DFT results

Task: estimate the DFT (r2SCAN) result for the (11-20) surface plane of Mg2Cd2S3Te (P3m1) (4.2 Å film).
Answer: calculated energy gap 3.12 eV

Q: What does hybrid DFT (HSE06) give for the (110) surface plane of Ti5MoRu4 (P4/mmm) (8.6 Å film)?
A: The calculated energy gap is 0.00 eV.

Task: estimate the DD-r2SCANH result for HfGeO4 (P4/nbm).
Answer: calculated energy gap 6.57 eV

Q: What does hybrid DFT (HSE06) give for TiRhCu2 (I4/mmm)?
A: The calculated energy gap is 0.00 eV.

Task: estimate the HISS result for a film, in (10-10) orientation, of Sc2InN (about 14 Å thick (on the ordered crystal's own axes)).
Answer: calculated energy gap 0.00 eV

Q: What does DFT (LDA) give for the (010) surface of MgCN2 (Pnma) (4.9 Å film)?
A: The calculated energy gap is 3.14 eV.

Q: What does DFT (r2SCAN) give for a film, in (101) orientation, of ZrRh5Al4 (about 9 Å thick (on the ordered crystal's own axes))?
A: The calculated energy gap is 0.00 eV.

Q: What does hybrid DFT (HSE06) give for alpha-PbO2-type GeO2?
A: The calculated energy gap is 3.94 eV.
As measured, GeO2 (rutile, P42/mnm) has a band gap of 4.68 eV (10 K, optical absorption).

Q: What does HSE12 give for CsC2N5 (C2/c)?
A: The calculated energy gap is 5.98 eV.

Q: What does PBEsol+SOC give for the (100) surface plane of TaMnPt2 (I4/mmm) (3.9 Å film)?
A: The calculated energy gap is 0.00 eV.

Q: What does hybrid DFT (HSE06) give for the (010) surface plane of Sr2Bi2O2Te3 (C2/m) (4.2 Å film)?
A: The calculated energy gap is 2.29 eV.

Q: What does DFT-PBEsol give for the (100) surface of ZnAlNO (Pca21) (5.5 Å film)?
A: The calculated energy gap is 2.12 eV.

Q: What does optPBE-vdW give for TiTaGe (P-62m)?
A: The calculated energy gap is 0.00 eV.

Task: estimate the DFT-PBEsol result for Cd2SnPbAs2Sb2 (P1).
Answer: calculated energy gap 0.00 eV

Q: What does hybrid DFT (HSE06) give for HgGa2Te2Se2 (P1)?
A: The calculated energy gap is 1.54 eV.

Q: What does HSE03 give for the (11-20) surface plane of Si5C3 (P3m1) (6.3 Å film) (remark: doubtful: the gap is so narrow that the bands may be crossed or inverted)?
A: The calculated energy gap is 0.11 eV.

Q: What does hybrid DFT (HSE06) give for BaSrCa2Zn2N4 (Amm2)?
A: The calculated energy gap is 1.38 eV.

Task: estimate the hybrid DFT (HSE06) result for ZrPtGe (P63mc).
Answer: calculated energy gap 0.00 eV

Q: What does DFT (r2SCAN) give for the (110) surface of TaNb2As (I-4) (14.5 Å film)?
A: The calculated energy gap is 0.00 eV.

Task: estimate the HISS result for Y8Cu5AuZn2 (I4/mmm).
Answer: calculated energy gap 0.00 eV

Q: What does hybrid DFT (HSE06) give for LiGe2As3 (Imm2) (remark: doubtful)?
A: The calculated energy gap is 0.41 eV.

Q: What does hybrid DFT (HSE06) give for the (11-20) surface of Mg2PdAl (P63/mmc) (10.9 Å film)?
A: The calculated energy gap is 0.00 eV.

Q: What does hybrid DFT (HSE06) give for the (101) surface of Nb2MoGa2 (P4/mbm) (7.8 Å film)?
A: The calculated energy gap is 0.00 eV.

Task: estimate the DSH result for SbS2 (C2/m).
Answer: calculated energy gap 1.80 eV

Task: estimate the evGW0@r2SCAN result for TlCl (Fm-3m).
Answer: calculated energy gap 4.15 eV
Experimentally, TlCl (CsCl structure, Pm-3m) has a band gap of 3.25 eV (4.2 K, indirect, X6+ to R6-).

Q: What does hybrid DFT (HSE06) give for the (100) surface plane of Fe8Al2Si (C2/m) (15.0 Å film)?
A: The calculated energy gap is 0.00 eV.

Q: What does hybrid DFT (HSE06) give for the (100) surface plane of IrZn8 (I4/mmm) (12.2 Å film)?
A: The calculated energy gap is 0.00 eV.

Task: estimate the HSE12s result for W2NiB2 (Immm).
Answer: calculated energy gap 0.00 eV

Task: estimate the DFT (r2SCAN) result for the (010) surface plane of Mg2Rh3Si (Cmmm) (12.7 Å film).
Answer: calculated energy gap 0.00 eV

Q: What does hybrid DFT (HSE06) give for the (11-20) surface plane of PtNi2Cu3 (P3m1) (6.5 Å film)?
A: The calculated energy gap is 0.00 eV.

Task: estimate the PBEsol+DMFT result for the (11-20) surface plane of FeCo2Ni2 (R3m) (3.7 Å film).
Answer: calculated energy gap 0.00 eV

Task: estimate the DFT (LDA) result for V2TiMoO8 (Immm).
Answer: calculated energy gap 0.00 eV